optB88-vdW predicts that RhIrV3 (#63) (remark: doubtful: it includes the strain energy of another functional's geometry) has a ΔE vs. Cmmm order of -0.541 meV atom⁻¹. MS0 gives Ni5Pt2Co (#139) a net magnetization of 0.78 Bohr magnetons per atom. PBEsol gives CuCaSbTe3 (#11) a calculated bandgap energy of 0.55 eV. HSE06 predicts that BiLi3Te4 (#139) has a calculated bandgap energy of 0.00 eV. r²SCAN+D3(BJ) gives C8H16N2O8S2 (#2) (pressurized to 6 GPa) (remark: doubtful: the cell isn't fully relaxed) a volume of 7.5 Å^3/atom. Measurements on C8H16N2O8S2 (P-1) at ambient pressure find a volume of 9.32 Å³/atom (295 K, diffraction). HSE06 predicts that PtZr2SiGe (#87) has a calculated bandgap energy of 0.00 eV. SevenNet-l3i5 (machine-learned potential) predicts that AuCd4 (I4/m) has a volume of 20.9 Å^3/atom. r2SCAN gives Au2Ta (#191) a lowest zone-center optical phonon frequency (negative if imaginary) of 44.13 cm^-1. r2SCAN gives CuLaO3 (#167) (+1% [11-20] uniaxial strain) a mean density of states in a window of roughly ±0.2 eV centred on EF of 0.249 states/eV per atom, an energy relative to the unstrained structure of 0.468 meV atom⁻¹ and a uniaxial stress σ (positive in tension) of 1.373 GPa. LDA predicts that Ti2Rh4Ni2B (I4/mmm) has a mean density of states in a window of roughly ±0.2 eV centred on EF of 0.640 states/eV per atom. r2SCAN predicts that AlIrLu (#189) ((0001) in-plane biaxial strain of -1.2%) has an a of 6.843 Å, a lattice constant c of 4.037 Å, a calculated density of 11.99 g/cm^3, an avg. NN distance rNN of 2.691 Å, a distance from iridium to the closest atom in its first coordination shell of 2.607 Å and a longest Ir–X distance (X = first-shell neighbor) of 2.886 Å. BLYP predicts that Mo2Ta (#227) (in the unit cell of TaCr2) has a mean density of states in a window of roughly ±0.2 eV centred on EF of 1.214 states/eV per atom. r2SCAN gives ordered CdSe0.75Te0.25 (#8) ((100) in-plane biaxial strain of +2.4%) an a of 16.14 Å, a unit cell dimension b of 4.528 Å, a lattice constant c of 7.819 Å, a calculated density of 5.407 g/cm^3, an avg. NN distance rNN of 2.700 Å and a distance from selenium to the closest atom in its first coordination shell of 2.671 Å. PBEsol gives Ga2CuTe4 (#39) a volume of 28.0 Å^3/atom. PBEsol+U gives ZnCdMgSe3 (#186) (pressurized to 1.5 GPa) a reciprocal of the direction-averaged inverse hole effective mass of 0.350 m0. HSE06 predicts that Sn4Ni3 (#12) (strained +3% in shear between [001] and [010]) has a calculated bandgap energy of 0.00 eV. As measured, unstrained Sn4Ni3 (C2/m) has a band gap of 0 eV (metallic, no gap). r²SCAN+SOC gives Au2MnCd (#225) a net magnetization of 1.10 Bohr magnetons per atom. r2SCAN gives HgSnPb2S4 (#10) a volume of 24.6 Å^3/atom. r2SCAN predicts that GaAg2CoSc4 (#166) has a calculated density of 5.922 g/cm^3, an avg. NN distance rNN of 2.791 Å, an a of 4.713 Å, a lattice constant c of 22.92 Å and an avg. NN distance at the Ag site (14 neighbors) of 3.074 Å. MS0 predicts that KLiNb2O6 (Amm2) has an electron effective mass m* of 0.62 m0. PBEsol gives LaScAl2O6 (P-3m1) a formation energy per atom of -3.20 eV atom⁻¹. rVV10 predicts that Pt2HfNbSe8 (#12) has a calculated bandgap energy of 0.00 eV. r2SCAN predicts that Ga3Y6O2 (#139) has an elastic stiffness c33 of 134.3 GPa, an elastic stiffness c44 of 31.48 GPa, a Hill-averaged Poisson ratio of 0.273, an aggregate compressional wave velocity VP of 5.061 km s⁻¹, a polycrystalline transverse sound velocity of 2.828 km s⁻¹ and a Debye characteristic temperature from elastic data of 332.5 K. PBEsol predicts that SrGeF (R-3m) (+2.25% shear strain between [1-100] and [11-20]) has an electron effective mass m* of 0.08 m0.